Calculated properties

Within vdW-DF2, BaSrSnO4 in Cmcm is found to have an average electron effective mass of 0.38 m_e. As measured, Se (P21/c) at ambient pressure has a volume of 30.28 Å³/atom (diffraction). Se in R-3m (at 8 GPa) was studied in r2SCAN+D3(BJ), where its cell volume per atom equals 21.3 Å^3/atom. Within ωB97X, CBr3F3Ge in C2/m (at 3 GPa) is found to have a computed direct band gap of 9.578 eV. Within HSE06+D3(BJ), Pt5SSe4Te5 in P3m1 (-0.5% biaxial strain in the (0001) plane) is found to have a DOS near EF (about ±0.4 eV) of 0.307 states/eV per atom. YScTa2O8 in I-4 (on the lattice of YLuTa2O8) was studied in mBJ, where its computed direct band gap equals 5.013 eV. Within PBEsol, PtSi4 in Ccce (at 5 GPa) is found to have a cell volume per atom of 14.6 Å^3/atom. Within r2SCAN+SOC, ordered Ga0.5Al0.5Sb in P3m1 is found to have a harmonic average of the effective mass of holes over crystal directions of 0.109 m_e. Hg3Cd5S7Se in P3m1 (in the Hg3Zn5S7Se lattice) was studied in GLLB-SC, where its computed direct band gap equals 1.275 eV. Ca7Bi3O2 in I4/mmm (on the lattice of Sr7Bi3O2) was studied in r2SCAN, where its computed Eg equals 0.00 eV. K2TiBr4I2 in C2/m was studied in AM05, where its computed Eg equals 1.25 eV. Within PBEsol, SnMn2SeS2 in C2/m (remark: not the ground state) is found to have a density ρ of 5.912 g/cm3, a nearest-neighbor distance averaged over all atoms of 2.370 Å, an a of 11.59 Å, a b lattice parameter of 6.600 Å, a length of lattice vector c of 5.461 Å and an angle β between the conventional lattice vectors a and c of 90.81 °. ordered NbSe0.5S0.5 in Cm was studied in MS-B86bl, where its DOS near EF (about ±0.4 eV) equals 0.633 states/eV per atom. Within r2SCAN, Hf3W in Immm is found to have a cell volume per atom of 20.5 Å^3/atom. Experiment gives NbSn2 (Fddd) a band gap of 0 eV (a metal, no gap). Within optB88-vdW, NbSn2 in Fddd is found to have a computed Eg of 0.00 eV. Within PET-OMAD-S (machine-learned potential), Zr6SiP2 in P-62m is found to have a cell volume per atom of 18.5 Å^3/atom. Within MACE-MPA-0 (machine-learned potential), Ti3AlN in Pm-3m (+3.6% uniaxial strain along [001], other dimensions held) is found to have a strain energy of 13.01 meV/atom and a uniaxial stress (+ tensile, − compressive) of 7.912 GPa. SrMgPd2Hg in I-4m2 (in the SrMgPd2Zn lattice) was studied in PET-MAD-S 1.6 (machine-learned potential), where its bulk modulus equals 90 GPa. AlGa3AsSb3 in P3m1 was studied in MS-PBEl, where its DOS near EF (about ±0.2 eV) equals 0.031 states/eV per atom. NbNi4 in R-3m was studied in LDA (remark: doubtful: it includes the strain energy of another functional's geometry), where its E_form equals 0.16 eV/atom. Within LDA, Ti3Mo in Immm is found to have a DOS near EF (about ±0.2 eV) of 1.339 states/eV per atom and a mean Fermi speed of 2.688 10⁵ m/s. Within r2SCAN+rVV10, C14H8Se2 in Pbca (at 2 GPa) is found to have an average electron effective mass of 1.70 m_e. Within B1WC, Be2Zn2STe3 in Pmm2 (pressurized to 0.5 GPa) is found to have a threshold energy for strong absorption (10 per micrometer) of 3.629 eV, an optical reflectance for 589 nm light of 21.91 %, a refractive index at 589 nm of 2.760, an optical constant k at λ = 589 nm of 0.000, a refractive index at 193 nm of 2.202 and an optical constant k at λ = 193 nm of 2.691. Within OFR2, CrFe2Ni9 in P4/mmm (remark: doubtful: it includes the strain energy of another functional's geometry) is found to have an E_form of -0.05 eV/atom. Cd2Be4Se3Te3 in P3m1 was studied in PET-OMat-S (machine-learned potential), where its elastic stiffness c44 equals 23.52 GPa, its Poisson's ratio (Hill) equals 0.282, its longitudinal acoustic velocity (polycrystalline average) equals 4.106 km s⁻¹, its transverse sound velocity vt of the polycrystalline aggregate equals 2.263 km s⁻¹ and its elastic Debye temperature θD equals 260.5 K.